Computed values

We ran LAK on a neutral S-on-Zn antisite (site 2 of 2) in MgZn2S3 [P31m] (36-atom cell) and found that its theoretical largest energy gap near the Fermi level is 1.825 eV and its theoretical ε(lowest unoccupied) − ε(highest occupied) is 1.825 eV.
When La2S3 [C2/m, No. 12] is calculated with DD-r2SCANH, the theoretical largest energy gap near the Fermi level is 3.646 eV and the theoretical ε(lowest unoccupied) − ε(highest occupied) is 3.646 eV. In the lab, La2S3 (phase not stated) shows a band gap of 2.7 eV.
When the (11-20) surface plane of CdGaAsS [R3m, No. 160] (16.2 Å film) is calculated with HSE06, the theoretical bandgap energy is 1.87 eV.
We ran LDA on Sn substituting for Ga (site 1 of 2) in Mg3Ga2Si3N8 [P-4] (1 in 4) and found that its theoretical largest energy gap near the Fermi level is 2.714 eV and its theoretical ε(lowest unoccupied) − ε(highest occupied) is 0.000 eV.
We ran r2SCAN+SOC on LaGaSbBi [C2221] (remark: doubtful: it includes the strain energy of another functional's geometry) and found that its E_f is -0.76 eV atom⁻¹.
When a C_{Si}⁰ center (site 5 of 7) in TiSi7C8 [Cm, No. 8] (64-atom cell, from the pure elements) is calculated with PBEsol (remark: doubtful: the cell isn't fully relaxed), the ΔEf is 3.69 eV.
When the (110) surface plane of ScHfRuCo [F-43m, No. 216] (6.7 Å film) is calculated with r²SCAN, the surface formation energy is 2.29 J/m^2.
We ran r²SCAN on a neutral O vacancy in Ba2IrO4 [P4/mmm] (28-atom cell) (remark: not the ground state) and found that its mean radial shift ⟨Δr⟩ of the defect's first neighbours (negative if inward) is 0.377 angstrom and its maximum atomic displacement in the host lattice is 0.417 angstrom.
We ran PBEsol on a W_{Si} center in γ-Nb5Si3 (16.7% W) and found that its density of states within about 0.4 eV of the Fermi energy is 0.785 states/eV per atom.
When a Cl_{Br} center (15-fold site) in Sr7H12Br2 [P-6, No. 174] (1 in 6) is calculated with r²SCAN, the cell length a is 10.03 angstrom, the c-axis lattice parameter is 3.995 angstrom, the ⟨dNN⟩ (dopant site, 15-fold coordination) is 3.249 angstrom and the relative change in volume per atom is -0.519 %.
We ran HISS on a Hf_{Zr}⁰ center in Hf2ZrS4Te2 [P3m1, No. 156] (36-atom cell) and found that its density of states within about 0.4 eV of the Fermi energy is 0.107 states/eV per atom.
When a Sb_{Sn} center in Ti2Sn [P63/mmc, No. 194] (25% Sb) is calculated with LDA, the density of states within about 0.4 eV of the Fermi energy is 0.956 states/eV per atom.
When a neutral C vacancy (site 2 of 3) in ZrTi7C4 [Pm] (36-atom cell) is calculated with PBEsol, the density of states within about 0.4 eV of the Fermi energy is 0.712 states/eV per atom.
When a (010) slab of Y3Si (about 14 Å thick) is calculated with PBEsol, the work function φ is 2.97 eV.
When a neutral O vacancy (3-fold site) in NaH3O2 [Pbca] (48-atom cell, from the pure elements) is calculated with rVV10, the ΔEf is 3.73 eV.
When Sc8Te9Se3 [Pm, No. 6] is calculated with PBEsol, the E_f is -1.28 eV atom⁻¹.
We ran r2SCAN+rVV10 on the (110) surface plane of SrAgO2 [C2/m, No. 12] (8.6 Å film) and found that its work function φ is 5.75 eV.
When the (010) surface plane of MgPb3S3Se [Cm, No. 8] (6.1 Å film) is calculated with r²SCAN, the valence band maximum below the vacuum level is 4.82 eV.
When a Ni_{Pt}⁰ center in PtNi5Al6 [P4/mmm, No. 123] (48-atom cell) is calculated with r²SCAN, the density of states within about 0.4 eV of the Fermi energy is 0.412 states/eV per atom.
When LaCu4Ga6 [P-6m2] is calculated with PBEsol, the density of states within about 0.4 eV of the Fermi energy is 0.325 states/eV per atom.
We ran HISS on wurtsalt ZnZrN2 [P3m1, No. 156] and found that its theoretical lowest direct bandgap is 4.619 eV.
We ran PET-OMAD-S (machine-learned potential) on Zr3HfTi2Ge2P [Amm2, No. 38] and found that its VRH shear modulus G is 74.86 GPa, its polycrystalline Young's modulus (Hill) is 188.3 GPa, its ω_max(Γ) of the simulation cell is 410.4 cm^-1, its energy relative to the composition-weighted average of Zr3Ti3Ge2P and Zr3Hf3Ge2P in their P-62m forms is 7.223 meV/atom, its Poisson's ratio (Hill) is 0.258 and its polycrystalline longitudinal sound velocity is 5.509 km s⁻¹.
When WMoSeTe3 [P-6m2, No. 187] is calculated with rev-vdW-DF2, the cell length a is 3.473 angstrom and the c-axis lattice parameter is 27.73 angstrom.
When a V_{Sb}⁰ center in Pd3Sb2 [Ibam, No. 72] (30-atom cell, Pd-rich) is calculated with PET-OMat-S (machine-learned potential), the ΔEf is 0.88 eV.
We ran HSE06 on GeO2 [Ama2, No. 40] and found that its theoretical largest energy gap near the Fermi level is 5.748 eV and its theoretical ε(lowest unoccupied) − ε(highest occupied) is 5.748 eV. In experiments on GeO2 (rutile, P42/mnm), the band gap is 4.68 eV.
We ran HSE06 on a neutral Sb-on-As antisite in In2Al2AsSb3 [P1] (32-atom cell) and found that its mean radial shift ⟨Δr⟩ of the defect's first neighbours (negative if inward) is 0.141 angstrom and its maximum atomic displacement in the host lattice is 0.150 angstrom.
We ran r2SCAN+rVV10 on MnPd3Pt2 [C2, No. 5] (remark: not the ground state) and found that its density of states within about 0.4 eV of the Fermi energy is 0.939 states/eV per atom, its degree of spin polarisation around EF is 7.12 %, its maximum local spin moment is 4.271 Bohr magnetons and its energy relative to the composition-weighted average of MnPt5 and MnPd5 in their C2/m forms is -30.93 meV/atom.
When the (110) surface plane of HfZr2Ag [P4/mmm, No. 123] (6.7 Å film) is calculated with HSE12s, the theoretical bandgap energy is 0.00 eV.
When GdSi [Pnma] is calculated with PBEsol, the cell volume per atom is 21.5 Å³/atom. In the lab, GdSi (Pnma) shows a volume of 22.12 Å³/atom (diffraction).
We ran PBEsol on In6P2As3Sb [P2/m, No. 10] and found that its shortest nearest-neighbor distance is 2.743 angstrom.
When the (10-10) surface of LaCoZn [P-62m] (12.1 Å film) is calculated with HSE06 (remark: doubtful: it includes the strain energy of another functional's geometry), the surface formation energy is 1.02 J/m^2.
We ran r²SCAN on a Ta_{Hf} center (4-fold site) in Hf2Ti6C5 [Cm, No. 8] (1 in 4) and found that its cell length a is 10.71 angstrom, its b is 6.194 angstrom, its c-axis lattice parameter is 6.159 angstrom, its ⟨dNN⟩ (dopant site, 4-fold coordination) is 2.178 angstrom and its relative change in volume per atom is -1.159 %.